DFT results

We ran HSE12s on orthorhombic Sc2Pd2AgAu [Amm2] and found that its mean atomic volume is 17.8 Å^3/atom. We ran PET-OMat-S (machine-learned potential) on orthorhombic Na4Au2PSb [Amm2] and found that its mean atomic volume is 24.4 Å^3/atom. When tetragonal MgLaPd2Al [I-4m2] is calculated with HSEsol, the mean atomic volume is 20.1 Å^3/atom. We ran PBEsol on monoclinic Au2Al2SSe3 [C2] and found that its mean atomic volume is 22.4 Å^3/atom. When orthorhombic YSc2InN4 [Pmmm] (+1.5% (010) biaxial strain) is calculated with TM, the mean atomic volume is 12.8 Å^3/atom. We ran optB86b-vdW on monoclinic Na2YSbO4 [P2/m] and found that its mean atomic volume is 14.0 Å^3/atom. We ran PBEsol on cubic La3GaC [Pm-3m] and found that its mean atomic volume is 26.6 Å^3/atom. We ran PBEsol on hexagonal MgCN2 [P6_3/mmc] (at 1.5 GPa) and found that its mean atomic volume is 10.7 Å^3/atom. When 3R graphite (C) (-1.6% (0001) biaxial strain) is calculated with r²SCAN+rVV10, the mean atomic volume is 8.4 Å^3/atom. Measurements on unstrained C (R-3m) find a volume of 8.74 Å³/atom (diffraction). We ran PBEsol on cubic Gd3AlC [Pm-3m] (-3.6% (001) biaxial strain) and found that its mean atomic volume is 21.9 Å^3/atom. When tetragonal Ti2MnTl [P4/mmm] is calculated with PBEsol (remark: doubtful: it relaxed to a cell whose proportions differ from the given one's by over 8%), the mean atomic volume is 16.0 Å^3/atom. When orthorhombic HgZn3STe3 [Amm2] is calculated with vdW-DF2, the mean atomic volume is 31.5 Å^3/atom. We ran r²SCAN+SOC on trigonal Mo5W4 [P-3m1] and found that its mean atomic volume is 15.8 Å^3/atom. We ran HSE06 on Ba4Cu2Sb3P [Cm] and found that its mean atomic volume is 33.1 Å^3/atom. We ran SevenNet-0+D3(BJ) (machine-learned potential) on BiSb3SSeTe4 [Cm] and found that its mean atomic volume is 29.8 Å^3/atom. We ran PET-OMat-S+D3(BJ) (machine-learned potential) on Sb2Se2BrCl [Cm] and found that its mean atomic volume is 28.8 Å^3/atom. We ran rev-vdW-DF2 on tetragonal GeSi5 [I-4m2] (-1.6% [001] uniaxial strain) and found that its mean atomic volume is 20.6 Å^3/atom. When monoclinic Ag2InGaSe2Te2 [C2] is calculated with PBEsol, the mean atomic volume is 28.5 Å^3/atom. When cubic HfIrSn [F-43m] is calculated with PBEsol, the mean atomic volume is 20.8 Å^3/atom. We ran PET-OMAD-S (machine-learned potential) on orthorhombic RuGe [Pnma] and found that its mean atomic volume is 14.4 Å^3/atom. We ran HSE06 on Fe2BiSbO8 [Immm] and found that its mean atomic volume is 11.5 Å^3/atom. We ran rVV10 on trigonal ReMoSSe3 [P3m1] and found that its mean atomic volume is 20.2 Å^3/atom. When orthorhombic FeSeS [Pmn2_1] is calculated with vdW-DF-C09, the mean atomic volume is 15.0 Å^3/atom. We ran BEEF-vdW on monoclinic BaNa2HfSe3S [Cm] and found that its mean atomic volume is 28.8 Å^3/atom.